First-principles data

Al4GaPAs4 (R3m) / PET-MAD-S 1.6 (machine-learned potential) / formation energy: -0.60 eV per atom
Zr2NbN3 (Immm) / PBEsol / volume: 11.3 Å³ per atom
Mg5ZnO6 (P4/mmm), pressurized to 6 GPa / HSE06+BSE / refractive index at 589 nm with excitons: 1.890
ScAlF6 (R-3) / PBEsol (remark: doubtful) / electron effective mass: 6.01 electron masses
Ti2GaB3 (Imm2) / MS0 / density of states within about 0.4 eV of the Fermi level: 0.181 states/eV per atom
La2PtPd (Fm-3m) / PET-OMAD-S (machine-learned potential) / volume: 23.7 Å³ per atom
K2NbSbO6 (Fm-3m) / PBEsol / static dielectric constant: 22.2
Li2O (Fm-3m), under uniaxial strain of +4.5% in the [001] direction / PBEsol / theoretical smallest direct gap: 5.012 eV
MoRuCoSi3 (Pmm2) / HSE06 / theoretical band gap: 0.00 eV
Na2LiSb (F-43m) / vdW-DF-cx / formation energy: -0.51 eV per atom
KNaCaSn (F-43m) / TASK / hole mass (harmonic mean over directions): 0.518 m_e
Au2AgSn (P4/mmm) / PBEsol / resistivity times mean free path, ρλ (mean over directions): 11.73 10⁻¹⁶ Ω m² / resistivity times mean free path, ρλ (in the basal plane): 11.96 10⁻¹⁶ Ω m² / resistivity times mean free path, ρλ (along c): 11.30 10⁻¹⁶ Ω m² / Poisson's ratio (Hill average): 0.404
CsZn4BiAs2 (P4/mmm), +2% uniaxial strain along [001] / HISS / energy relative to the unstrained cell: 1.362 meV/atom / uniaxial stress, positive in tension: 0.848 GPa
AgTlSSe (I212121) / PET-OMat-S (machine-learned potential) / formation energy: -0.18 eV per atom
monoclinic Ba2BiTaO6, +2% (100) biaxial strain / DD-RSH-CAM / theoretical band gap: 4.22 eV; vs measured: Ba2BiTaO6 (R-3): band gap 3.2 eV (film, 40 nm, optical absorption)
NaAg5Po2F2 (I4/mmm) / HISS / theoretical band gap: 0.00 eV
BaVNiSb2 (I-4m2) / AM05 / magnetic moment: 0.22 μB per atom
CdPbO3 (R-3) / PBEsol (remark: without LO-TO splitting) / highest zone-center phonon: 525 cm⁻¹
Li3VS3Se (R3m) / r2SCAN+SOC (remark: doubtful) / hole mass (harmonic mean over directions): 1.879 m_e
ordered Sc0.8Ga0.2N (I4/m) / r²SCAN (remark: without LO-TO splitting) / highest zone-center phonon: 586 cm⁻¹
Ta2WVS8 (Pmm2) / PBEsol+DMFT / largest lasting moment of a d shell in the paramagnet: 0.853 μB / largest instantaneous moment of a d shell: 1.939 μB / mass enhancement of the quasiparticles: 1.543
Ba2ZrFeO6 (Fm-3m) / r²SCAN / lowest optical phonon at the zone centre (negative if imaginary): 125.3 cm⁻¹
HfZr2 (P6/mmm), -1.5% biaxial strain in the (0001) plane / AM05 / volume: 21.3 Å³ per atom
rhombohedral Sb2Te3 (R-3m), +1.2% [1-100]/[11-20] shear strain / r2SCAN+D3(BJ) / energy relative to the unstrained cell: 0.425 meV/atom / shear stress: 0.346 GPa